Calculated properties

compound & symmetry & case & method & remark & result & experimental value \\
\hline
HfZrMoTe$_6$ & #156 & - & r2SCAN+rVV10 & - & formation energy -0.67 eV per atom & - \\
TaAuCuZn & #216 & - & r²SCAN & - & cell volume per atom 15.3 Å³/atom & - \\
Rh$_2$CuGa & #225 & - & DFT-LDA & - & formation energy -0.38 eV per atom & - \\
Ba4H4At3I & I4mm & - & r²SCAN & - & calculated energy gap 3.13 eV & - \\
TaNi$_2$Pb & #225 & - & GGA-PBEsol & - & density of states N(E) averaged over approximately E$_F$ ± 0.2 eV 0.468 states/eV per atom; average v$_F$ 4.650 10⁵ m/s; Hill-averaged shear modulus G$_H$ 35.47 GPa; Hill-averaged Young's modulus 99.96 GPa; C$_{11}$ 201.9 GPa; C$_{12}$ 174.2 GPa & - \\
MnPd2PtO6 & Cmmm & - & MACE-MPA-0 (machine-learned potential) & - & highest zone-center phonon frequency of the computed cell 616.3 1/cm & - \\
rhombohedral perovskite LaCuO$_3$ & - & uniaxial strain ∥ [0001]: +1.2% & r2SCAN+SOC & - & cell volume per atom 11.5 Å³/atom & unstrained LaCuO3 (R-3c): volume 11.54 Å³/atom (diffraction) \\
YNaK2I6 & R3, No. 146 & - & HSE & - & calculated energy gap 4.50 eV & - \\
Ba3Ca4O7 & Immm & on the lattice of Ba3Sr4O7 & r²SCAN & - & calculated energy gap 2.86 eV & - \\
IrAl & #156 & lattice parameters set to NiAl values & GGA-PBEsol & - & ρλ along the c-axis 16.47 10⁻¹⁶ Ω m² & - \\
InAl$_3$N$_4$ & #156 & P = 4 GPa & GW (G0W0@r2SCAN) & - & calculated energy gap 2.92 eV & - \\
Al$_3$As$_2$Sb & #156 & - & PBEsol+D3 & - & formation energy -0.30 eV per atom & - \\
Co$_3$Si & #221 & - & SCAN & - & formation energy -0.23 eV per atom & - \\
GaAlSSe$_2$ & #9 & (001) plane strained biaxially by -4.5%, remaining dimensions unchanged & r²SCAN & without LO-TO splitting & highest Γ-point phonon frequency 504 1/cm & - \\
KClF6 & R-3 & - & r²SCAN & - & lattice parameter c 7.106 Å; density ρ 2.785 g cm⁻³; mean nearest-neighbour (NN) spacing 1.931 Å & - \\
MgZnO$_2$ & #123 & - & WC & doubtful: it includes the strain energy of another functional's geometry & formation energy -2.08 eV per atom & - \\